Computed values

PET-OMat-S (machine-learned potential) gives Co2NiAl (I4/mmm) a formation enthalpy of -0.2 eV atom⁻¹.

RPBE+D3 predicts that Bi<sub>3</sub>AsSb<sub>4</sub>Se<sub>6</sub>Te<sub>6</sub> (Pm, monoclinic) (remark: doubtful: it includes the strain energy of another functional's geometry) has a formation enthalpy of -0.2 eV atom⁻¹.

When AlN (P63mc) is measured, the formation enthalpy is -318 kJ/mol (298.15 K). DFT-LDA predicts that AlN (F-43m) (remark: doubtful: it includes the strain energy of another functional's geometry) has a formation enthalpy of -1.7 eV atom⁻¹.

DFT-LDA gives HfZr<sub>2</sub>TiO<sub>8</sub> (I-4, tetragonal) a formation enthalpy of -3.8 eV atom⁻¹.

DFT (PBE) predicts that Hf<sub>2</sub>Nb<sub>3</sub>CN<sub>4</sub> (Cm, monoclinic) has a formation enthalpy of -1.4 eV atom⁻¹.

SevenNet-l3i5 (machine-learned potential) predicts that Bi<sub>8</sub>O<sub>8</sub>TeSe<sub>3</sub> (C2/m, monoclinic) has a formation enthalpy of -1.0 eV atom⁻¹.

MACE-MPA-0 (machine-learned potential) predicts that Ni<sub>2</sub>Cu<sub>5</sub> (C2/m, monoclinic) has a formation enthalpy of 0.0 eV atom⁻¹.

DFT (PBE) gives InGaScAlO<sub>6</sub> (R3, rhombohedral) (remark: doubtful: it includes the strain energy of another functional's geometry) a formation enthalpy of -2.4 eV atom⁻¹.

optB86b-vdW predicts that InGaMgO<sub>4</sub> (R3m, rhombohedral) (remark: doubtful: it includes the strain energy of another functional's geometry) has a formation enthalpy of -2.2 eV atom⁻¹.

PET-MAD-S 1.6 (machine-learned potential) predicts that In3Al2As2Sb3 (Imm2) has a formation enthalpy of -0.3 eV atom⁻¹.

r2SCAN+D3(BJ) gives a sheet of HfSSe (Cm) (1 layer) a formation enthalpy of -1.6 eV atom⁻¹.

PBE+D3(BJ) gives Bi<sub>2</sub>Sb<sub>2</sub>S<sub>3</sub>TeSe<sub>2</sub> (Cm, monoclinic) a formation enthalpy of -0.3 eV atom⁻¹.

MACE-MPA-0 (machine-learned potential) predicts that BaSrZrRuO<sub>6</sub> (F-43m, cubic) has a formation enthalpy of -2.7 eV atom⁻¹.

PET-MAD-S 1.6+D3(BJ) (machine-learned potential) predicts that an atomically thin sheet of KYF<sub>2</sub>I<sub>2</sub> (R3m, rhombohedral) (1 ML) has a formation enthalpy of -2.6 eV atom⁻¹.

DFT (PBEsol) predicts that MgTaNbO<sub>6</sub> (P-42<sub>1</sub>m, tetragonal) has a formation enthalpy of -2.9 eV atom⁻¹.

SevenNet-l3i5 (machine-learned potential) gives InGaSe2 (P2/m) a formation enthalpy of -0.4 eV atom⁻¹.

SevenNet-l3i5 (machine-learned potential) gives Ga<sub>3</sub>Al<sub>2</sub>P<sub>3</sub>As<sub>2</sub> (Imm2, orthorhombic) a formation enthalpy of -0.5 eV atom⁻¹.

MACE-MPA-0 (machine-learned potential) gives In<sub>2</sub>Al<sub>3</sub>As<sub>4</sub>P (Imm2, orthorhombic) a formation enthalpy of -0.4 eV atom⁻¹.

DFT (PBEsol) gives HfZrTiGeO<sub>8</sub> (P222, orthorhombic) a formation enthalpy of -3.0 eV atom⁻¹.

DFT-LDA predicts that InAlGaSbAs2 (C2) (remark: doubtful: it includes the strain energy of another functional's geometry) has a formation enthalpy of -0.2 eV atom⁻¹.

DFT (PBEsol) gives HfCr2 (P63/mmc) a formation enthalpy of -0.1 eV atom⁻¹.

DFT-LDA gives Ta<sub>3</sub>Se<sub>2</sub>S<sub>2</sub> (Cm, monoclinic) (remark: doubtful: it includes the strain energy of another functional's geometry) a formation enthalpy of -0.9 eV atom⁻¹.

DFT-LDA predicts that GeSi<sub>3</sub>C<sub>3</sub>Sn (R3m, rhombohedral) (remark: doubtful: it includes the strain energy of another functional's geometry) has a formation enthalpy of 0.3 eV atom⁻¹.

As measured, TaS2 (P63/mmc) has a formation enthalpy of -354 kJ/mol (powder, Kubaschewski's thermochemical tables). MS2 predicts that TaS2 (R-3m) (remark: doubtful: it includes the strain energy of another functional's geometry) has a formation enthalpy of -1.1 eV atom⁻¹.

DFT (PBEsol) predicts that WNb<sub>2</sub>MoO<sub>10</sub> (P-4m2, tetragonal) has a formation enthalpy of -2.3 eV atom⁻¹.

PET-OMat-S (machine-learned potential) predicts that MgNi2AgGe2 (Pmn21) has a formation enthalpy of -0.2 eV atom⁻¹.

DFT (PBE) gives InGaO3 (R3c) (remark: doubtful: it includes the strain energy of another functional's geometry) a formation enthalpy of -1.6 eV atom⁻¹.

DFT (PBEsol) gives ScHf<sub>4</sub>AlN<sub>2</sub> (P-6m2, hexagonal) a formation enthalpy of -1.1 eV atom⁻¹.

PET-MAD-S 1.6+D3(BJ) (machine-learned potential) predicts that an atomically thin sheet of Zn<sub>2</sub>PBr (P3m1, trigonal) (1 ML) has a formation enthalpy of -0.5 eV atom⁻¹.

Experimentally, TiP (P63/mmc) has a formation enthalpy of -283 kJ/mol, or -1.47 eV/atom (hexagonal, 298 K). PET-OMat-S (machine-learned potential) gives TiP (P63/mmc) a formation enthalpy of -1.2 eV atom⁻¹.

MACE-MPA-0 (machine-learned potential) gives PdPtSi (P-62m) a formation enthalpy of -0.7 eV atom⁻¹.

PET-OMAD-S (machine-learned potential) predicts that In<sub>2</sub>Ga<sub>3</sub>As<sub>5</sub> (R3m, rhombohedral) has a formation enthalpy of -0.2 eV atom⁻¹.